Calculated properties

Calculations on an isolated sheet of SnCuO2 (+4.5% uniaxial strain in its plane, at right angles to a shortest lattice vector, other dimensions held) with PBE yield a mean distance to the nearest neighbour of 2.048 Å, a height between the outermost atoms of 1.451 Å, a shortest distance from O to its first shell of neighbours of 1.957 Å and a longest distance from O to its first shell of neighbours of 2.028 Å.

With PBE, we obtain for NbSiC2 (P63mc, #186) (-1.6% uniaxial strain along [11-20]) a lattice constant a of 3.219 Å, a lattice constant c of 11.10 Å, a density of 4.883 g/cm³, a mean distance to the nearest neighbour of 1.958 Å, a shortest distance from Si to its first shell of neighbours of 1.913 Å and a longest distance from Si to its first shell of neighbours of 1.959 Å.

Calculations on Ge2Sc2Te5 (P-3m1, #164) with r2SCAN (remark: doubtful: it includes the strain energy of another functional's geometry) yield an energy of formation of -0.8 eV per atom.

With r2SCAN, we obtain for K2TaBiO6 (Pm, #6) (on the lattice of K2TaNbO6) a density of states within about 0.2 eV of the Fermi level of 0.062 states/eV per atom.

With rigid-ion Morse (force field), we obtain for CaSc2ZrO6 (I-42m) (at 5 GPa) a volume of 12 Å³ per atom.

Calculations on C (Ia-3) with MACE-MPA-0 (machine-learned potential) yield a bulk modulus of 387 GPa. In experiments on C (diamond, Fd-3m), the bulk modulus is 443 GPa (298 K).

With SevenNet-0 (machine-learned potential), we obtain for a sheet of GaSe a mean in-plane Young's modulus of the sheet of 51.81 N/m.

With PBE, we obtain for In2GaAlAs4 (R3m, #160) (-2.25% uniaxial strain along [0001]) (remark: doubtful: the gap is so narrow that the bands may be crossed or inverted) a calculated smallest direct gap of 0.138 eV.

With PBEsol, we obtain for Lu2ScAlO6 (I4/m, #87) a mean electron mass of 0.92 electron masses.

With PBE+rVV10L, we obtain for CaCd2S3 (Cmmm, #65) a density of states within about 0.2 eV of the Fermi level of 0.170 states/eV per atom.

With CHGNet 0.3.0 (machine-learned potential), we obtain for Si3Ge2Sn (P3m1, #156) (-0.5% uniaxial strain along [0001]) an energy relative to the unstrained cell of 0.115 meV/atom and a uniaxial stress, positive in tension of -0.178 GPa.

Calculations on spinel CdCr2O4 (Fd-3m) with r2SCAN yield a largest spin moment on one atom of 2.459 μB.

With PBE, we obtain for Nb3W3C5 (Cm, #8) (+0.8% biaxial strain in the (001) plane) a volume of 12 Å³ per atom.

With PET-OMat-S (machine-learned potential), we obtain for MgHfAs2 (I-42d) a lowest optical phonon at the zone centre (negative if imaginary) of 64.46 cm⁻¹.

With PBEsol, we obtain for an isolated sheet of bismuth(III) sulfide (+1% biaxial strain in its plane) (remark: without LO-TO splitting) a top optical phonon of 287 cm⁻¹.

With r2SCAN, we obtain for Zn3MoN4 (Pm, #6) an energy relative to the Pmn21 order of 168.4 meV/atom.

Calculations on NbMoN2Br2 (P-6m2, #187) with PBE yield a density of states within about 0.2 eV of the Fermi level of 0.882 states/eV per atom.

With optB88-vdW, we obtain for yttria (R3m, #160) a volume of 15 Å³ per atom. Experiment gives Y2O3 (Ia-3) a volume of 14.90 Å³/atom (295 K, diffraction).

Calculations on La2O2Se (P-3m1) (-1% uniaxial strain along [0001]) with optB88-vdW yield a hole mass (harmonic mean over directions) of 0.933 m_e.

With GFN1-xTB (tight binding), we obtain for fluorite-type cobalt disilicide a lowest optical phonon at the zone centre (negative if imaginary) of 308.9 cm⁻¹.

With PBE+D3(BJ), we obtain for IrPtS2Te2 (Cm, #8) (-0.75% biaxial strain in the (001) plane) a longest distance from Te to its first shell of neighbours of 2.637 Å and a strain normal to the (001) plane of 0.708 %.

With LAK, we obtain for trigonal Se (P3121) (+1% biaxial strain in the (0001) plane) a hole mass (harmonic mean over directions) of 0.438 m_e. As measured, unstrained Se (trigonal, P3121) has a hole mass of 1.4 m_e (density-of-states).

Calculations on Sc2AlN3 (P-3m1, #164) with PET-OMat-S (machine-learned potential) yield a shear modulus (Hill average) of 136.2 GPa, a Young's modulus (Hill average) of 335.4 GPa, an elastic constant C11 of 407.8 GPa, an elastic constant C12 of 119.6 GPa, an elastic constant C13 of 92.83 GPa and an elastic constant C33 of 448.9 GPa.

With PET-MAD-S 1.6 (machine-learned potential), we obtain for TaGa3 (I4/mmm) a lowest optical phonon at the zone centre (negative if imaginary) of 100.3 cm⁻¹.

With PBEsol, we obtain for Ti3Nb2Ru5 (P2/m) a volume of 15 Å³ per atom.

With LDA, we obtain for Pt2In (P63/mmc, #194) (at 20 GPa) a volume of 15 Å³ per atom.

With HSE06@PBE, we obtain for KI (Fm-3m) a calculated smallest direct gap of 4.912 eV. Measurements on KI (Fm-3m) find a band gap of 6.3 eV.

Calculations on SiGe3O8 (Immm, #71) (at 3 GPa) with PBEsol yield a lattice constant a of 5.663 Å, a lattice constant b of 6.136 Å, a lattice constant c of 6.156 Å, a density of 5.806 g/cm³, a mean distance to the nearest neighbour of 1.825 Å and a shortest distance from O to its first shell of neighbours of 1.784 Å.

With PBE, we obtain for cubic perovskite KNiF3 (Pm-3m) (+1.5% biaxial strain in the (001) plane, other dimensions held) (remark: not the ground state) a calculated band gap of 0.7 eV. In the lab, unstrained KNiF3 (cubic perovskite, Pm-3m) shows a band gap of 6.2 eV (approximate value).

Calculations on BAlSbAs (Cm, #8) with LDA (remark: doubtful: it includes the strain energy of another functional's geometry) yield an energy of formation of 0.1 eV per atom.

Calculations on LiBVO4 (Pnma, #62) with PBE+U yield a net moment of 0.1 μB per atom.

Calculations on Pt3Zn3Sn2 (Pmm2, #25) (-1% biaxial strain in the (010) plane) with PBE yield a density of states within about 0.2 eV of the Fermi level of 0.340 states/eV per atom and a mean in-plane stress, positive in tension of -1.515 GPa.